Computed values

With PBEsol, we obtain for a neutral native O interstitial (O$_{\mathrm{i}}$) in MnP$_{2}$O$_{6}$ in P$\bar{3}$1m (27-atom supercell) a net spin moment of the cell of 15 μB and a largest spin moment on one atom of 4.435 μB.
Calculations on TiZrSi$_{2}$ in Pmc2$_{1}$ with PBEsol yield a volume of 16 Å³ per atom.
Calculations on an In dopant on a Ga site (In$_{\mathrm{Ga}}$) in Al$_{3}$GaSb$_{4}$ in R3m (1 of 4 replaced) with PBE yield a calculated widest gap near the Fermi level of 0.501 eV and a calculated gap between filled and empty levels of 0.501 eV.
With PBE+rVV10L, we obtain for TiSn3S4Te4 in R3m (remark: doubtful: it includes the strain energy of another functional's geometry) a formation energy of -0.4 eV per atom.
With rev-vdW-DF2, we obtain for a nanosheet of PtHfS$_{2}$Te$_{2}$ in Pm (2-layer) (remark: doubtful) a work function of 5.5 eV.
With PBE, we obtain for a neutral Zn vacancy defect (Vac$_{\mathrm{Zn}}$) (site 4 of 4) in Zn$_{4}$SeTe$_{3}$ in R3m (32-atom supercell) a mean outward shift of the defect site's first shell of neighbours of -0.162 Å and a largest shift of a host atom of 0.224 Å.
Calculations on the (110) face of L10 MnPt (slab thickness = 10.1 Å) with LDA (remark: not the ground state) yield a density of states within about 0.2 eV of the Fermi level of 0.704 states/eV per atom, a spin polarisation near the Fermi level of -27.28 % and a largest spin moment on one atom of 3.940 μB.
With PBE0, we obtain for CeZrO2S2 in R3m a calculated widest gap near the Fermi level of 2.913 eV and a calculated gap between filled and empty levels of 2.913 eV.
With PET-OMat-S (machine-learned potential), we obtain for BiSb$_{3}$STe$_{5}$ in Cm (remark: doubtful: it includes the strain energy of another functional's geometry) a formation energy of -0.1 eV per atom.
With WC, we obtain for Ga$_{3}$PAsSb in Imm2 (remark: doubtful: the gap is so narrow that the bands may be inverted) an electron effective mass of 0.03 electron masses.
Calculations on a Ga dopant on a Zn site (Ga$_{\mathrm{Zn}}$) (next to 3 Sn and 7 Zn) in SnZn$_{3}$ in Pmmn (8.33% Ga-doped) with PBE yield a density of states within about 0.4 eV of the Fermi level of 0.342 states/eV per atom.
Calculations on AgBaAs in P6$_{3}$/mmc with r²SCAN yield a lattice constant a of 4.626 Å and a lattice constant c of 8.998 Å. In the lab, AgBaAs (P63/mmc) shows a = 4.613 Å (X-ray diffraction).
Calculations on the (001) face of PdCo in Fd$\bar{3}$m (slab thickness = 7.5 Å) with PW91 yield a density of states within about 0.2 eV of the Fermi level of 1.272 states/eV per atom, a spin polarisation near the Fermi level of -74.35 % and a largest spin moment on one atom of 2.049 μB.
With PBE, we obtain for an O dopant on a N site (O$_{\mathrm{N}}$) (site 1 of 8) in GeSi$_{5}$N$_{8}$ in Pm (1 of 16 replaced) a lattice constant a of 7.801 Å, a lattice constant b of 2.953 Å, a lattice constant c of 7.891 Å, a mean distance from the doped site to its 3 nearest neighbours of 1.893 Å and a change in volume per atom of 1.794 %.
With PET-MAD-S 1.6 (machine-learned potential), we obtain for InSc$_{2}$YN$_{4}$ in P2/m a volume of 13 Å³ per atom.
With PBE, we obtain for the (010) face of GeSiO$_{4}$ in Cmmm (slab thickness = 9.3 Å) an ionization energy of 7.5 eV.
With PET-OMat-S (machine-learned potential), we obtain for Li$_{4}$Cl$_{3}$Br in C2/m a bulk modulus of 29 GPa.
With LDA, we obtain for the (100) face of NiTiGeSi in Pmn2$_{1}$ (slab thickness = 7.6 Å) (remark: doubtful: it includes the strain energy of another functional's geometry) a surface energy of 1.5 J/m².
With r²SCAN, we obtain for a nanosheet of ZrHfSe$_{2}$Te$_{2}$ in P2/m (number of layers: 1) a density of states within about 0.2 eV of the Fermi level of 0.107 states/eV per atom.
With LDA, we obtain for TlI in Cmcm a calculated smallest direct gap of 1.836 eV. In the lab, it shows a band gap of 2.8 eV.
Calculations on the (10$\bar{1}$0) face of wurtzite CdTe in P6$_{3}$mc (slab thickness = 12.1 Å) with PBE yield a calculated smallest direct gap of 1.208 eV. In the lab, CdTe (P63mc) shows a band gap of 1.47 eV (film, UV-Vis absorption).
With r²SCAN, we obtain for the (11$\bar{2}$0) face of Li$_{2}$HCl in R$\bar{3}$m (slab thickness = 11.6 Å) an ionization energy of 5.7 eV.
With PBE, we obtain for the (001) surface of Ta2NbC3 in Immm (4.8 Å film) a surface energy of 3.4 J/m².
Calculations on RuNiGe2 in P4/mmm with PET-OMat-S (machine-learned potential) yield a bulk modulus of 164 GPa.
Calculations on the (11$\bar{2}$0) face of CGeSi$_{6}$ in P3m1 (slab thickness = 9.2 Å) with PBEsol yield an electron affinity of 4.5 eV.
With r²SCAN, we obtain for As substituting for C (site 2 of 6) in NbSiC2 in P3m1 (1 in 18) a density of states within about 0.4 eV of the Fermi level of 0.348 states/eV per atom.
With PBEsol, we obtain for the (100) face of SnCu$_{2}$MgSe$_{4}$ in C2/m (slab thickness = 19.0 Å) a density of states within about 0.2 eV of the Fermi level of 0.324 states/eV per atom.
With PBE+D3, we obtain for a Pb dopant on a Li site (Pb$_{\mathrm{Li}}$) in LiB$_{4}$Ge in Pmmm (1 of 4 replaced) (remark: doubtful: it includes the strain energy of another functional's geometry) a substitution energy of 2.3 eV.
With MS2, we obtain for RhFeSc in Imma a magnetic moment of 0.8 μB per atom.
With r²SCAN, we obtain for neutral interstitial He (He$_{\mathrm{i}}$) in Na$_{2}$NBr in P$\bar{6}$m2 (32-atom supercell) a density of states within about 0.4 eV of the Fermi level of 0.318 states/eV per atom.
Calculations on YLuN2 in P4/mmm with WC yield an energy of mixing from YN and LuN in the Fm-3m structure of 15.08 meV/atom.
Calculations on the (010) face of ZrHfO$_{4}$ in Pmmn (slab thickness = 3.6 Å) with PBEsol yield an ionization energy of 6.1 eV.